First-principles data

We ran WC on rhombohedral RbLi2Sb [R3m] and found that its mean atomic volume is 32.2 Å³/atom.

We ran DFT-PBEsol on YCuGa5 [P4/mmm] and found that its mean atomic volume is 17.5 Å³/atom.

When tetragonal Ca2AgIn [P4/mmm] is calculated with MS0, the mean atomic volume is 27.1 Å³/atom.

We ran DFT-PBEsol on RuIr [P4/mmm] and found that its mean atomic volume is 13.7 Å³/atom.

We ran B3LYP on NiAs-type BaO [P63/mmc] (+2.4% uniaxial strain along [1-100]) and found that its mean atomic volume is 21.5 Å³/atom.

We ran HSE12 on rhombohedral In3Al4P4As3 [R3m] and found that its mean atomic volume is 23.6 Å³/atom.

When PbTiO3 [Imma] is calculated with DFT-PBEsol, the mean atomic volume is 13.0 Å³/atom. Experiment gives PbTiO3 (P4mm) a volume of 12.63 Å³/atom (diffraction).

We ran PET-OMAD-S (machine-learned potential) on Li3WO3F3 [R3] and found that its mean atomic volume is 10.3 Å³/atom.

When cubic Al3Pt [Pm-3m] is calculated with MACE-MPA-0 (machine-learned potential), the mean atomic volume is 14.8 Å³/atom.

We ran AM05 on D022 Pd3In (2.5 GPa) and found that its mean atomic volume is 15.4 Å³/atom.

When hexagonal SrPd2Al [P63/mmc] is calculated with DFT (r2SCAN), the mean atomic volume is 22.0 Å³/atom.

We ran DFT-PBEsol on trigonal TaTi2SiC4 [P3m1] and found that its mean atomic volume is 12.5 Å³/atom.

We ran DFT (r2SCAN) on LiNiO2 [P21/c] and found that its mean atomic volume is 8.3 Å³/atom.

We ran DFT (r2SCAN) on PdNiP [P-62m] and found that its mean atomic volume is 12.5 Å³/atom.

We ran DFT (r2SCAN) on tetragonal BiAg2GaS4 [I-4] and found that its mean atomic volume is 24.7 Å³/atom.

When rhombohedral CdInPSe [R3m] (-4.5% strain applied along the [0001] axis) is calculated with DFT (r2SCAN), the mean atomic volume is 26.6 Å³/atom.

We ran MS0 on orthorhombic Ge2Sn4SiC [Amm2] and found that its mean atomic volume is 25.0 Å³/atom.

When tetragonal SrMo2SiGeC [P4mm] is calculated with DFT-PBEsol, the mean atomic volume is 16.5 Å³/atom.

When trigonal Cs2PdF6 [P-3m1] (5 GPa) is calculated with SevenNet-l3i5 (machine-learned potential), the mean atomic volume is 16.9 Å³/atom. Experimentally, Cs2PdF6 (Fm-3m) at ambient pressure has a volume of 20.25 Å³/atom (diffraction).

We ran DFT-PBEsol on tetragonal ZrTi2Cu [P4/mmm] and found that its mean atomic volume is 16.6 Å³/atom.

We ran DFT-PBEsol on orthorhombic TaIr [Cmmm] and found that its mean atomic volume is 15.7 Å³/atom. In experiments on TaIr (Pmma), the volume is 15.47 Å³/atom (diffraction).

When Zn5SSe4 [R3m] is calculated with r2SCAN-L, the mean atomic volume is 22.2 Å³/atom.

We ran SevenNet-0+D3(BJ) (machine-learned potential) on orthorhombic SrZnO2 [Pnma] and found that its mean atomic volume is 13.8 Å³/atom. Experimentally, it has a volume of 13.90 Å³/atom (diffraction).

When Zn2Ga2O5 [R3m] (+3% biaxial strain in the (10-10) plane) is calculated with r2SCAN+D4, the mean atomic volume is 11.1 Å³/atom.